crystal & space group & system & theory & remark & static permittivity & lab value \\
\hline
Sr₂Ca₄TeS₅ & #5 & - & DFT (r2SCAN) & - & 12.1 & - \\
layered hexagonal MgMoN₂ & - & +1.5% biaxial strain parallel to (101̄0) & r2SCAN+D3(BJ) & - & 15.5 & - \\
SrCa₂PbSe₄ (strontium calcium lead selenide) & #10 & - & DFT (PBEsol) & - & 18.2 & - \\
Ba₂AuO₂Cl & #166 & (112̄0)-plane biaxial strain: +2%, cell clamped out of plane & DFT (PBEsol) & - & 10.1 & - \\
Li₂In₂Se₃Te & #5 & lattice fixed to that of Li₂Ga₂Se₃Te & DFT (r2SCAN) & - & 8.5 & - \\
Sr6ZrO8 & Fm-3m & +1.5% uniaxial strain along [111] & DFT (r2SCAN) & - & 14.1 & - \\
Bi2Si2O7 & C2/m & - & DFT (r2SCAN) & - & 17.8 & - \\
wurtzite-derived zinc silicon nitride & - & -0.5% biaxial strain parallel to (001) & DFT (PBEsol) & - & 9.6 & - \\
diboron trisulfide & #36 & - & DFT (r2SCAN) & - & 7.9 & - \\
Mg3Zn3S2Te3Se & Cm & +2% uniaxial strain along [010], other dimensions held & DFT (PBEsol) & - & 9.7 & - \\
CuCdVO₄ (copper cadmium vanadium oxide) & #63 & - & DFT (r2SCAN) & doubtful: two programs disagree under PBEsol & 13.3 & - \\
MgCd3Te3S & Cm & - & DFT (PBEsol) & doubtful & 10.5 & - \\
MgCdSeS & #109 & - & DFT (PBEsol) & doubtful & 28.2 & - \\
Li₂BaTiO₄ (lithium barium titanium oxide) & #121 & +0.75% axial strain in the [001] direction & DFT (r2SCAN) & - & 11.1 & - \\
PoGa₂S₄ & #87 & +3.6% biaxial strain parallel to (001) & DFT (PBEsol) & - & 13.0 & - \\
Ba₂ScLiO₄ (barium scandium lithium oxide) & #123 & - & DFT (r2SCAN) & - & 22.0 & - \\
lithium tetrabromozincate & #82 & - & DFT (PBEsol) & - & 5.2 & - \\
SrLa₂O₂F₄ & #139 & - & r2SCAN+D3(BJ) & - & 80.7 & - \\
Cd₃SnTe₄ (cadmium tin telluride) & #121 & - & DFT (r2SCAN) & - & 13.3 & - \\
zinc tungsten oxide & #88 & - & DFT (r2SCAN) & - & 20.4 & ZnWO4 (P2/c): static permittivity 15 (microwave permittivity) \\
Ba₂HfS₄ (barium hafnium sulfide) & #139 & - & DFT (PBEsol) & doubtful & 39.9 & - \\
Sr2AlNbO6 & Fm-3m & - & r2SCAN+D3(BJ)-ATM & - & 24.8 & static permittivity 25 (ceramic, microwave frequency) \\
RbO2Cl & Cmcm & +1% biaxial strain in the (001) plane & DFT (PBEsol) & - & 6.8 & - \\
Rb3K3Te2SSe3 & R3 & - & DFT (PBEsol) & doubtful & 6.9 & - \\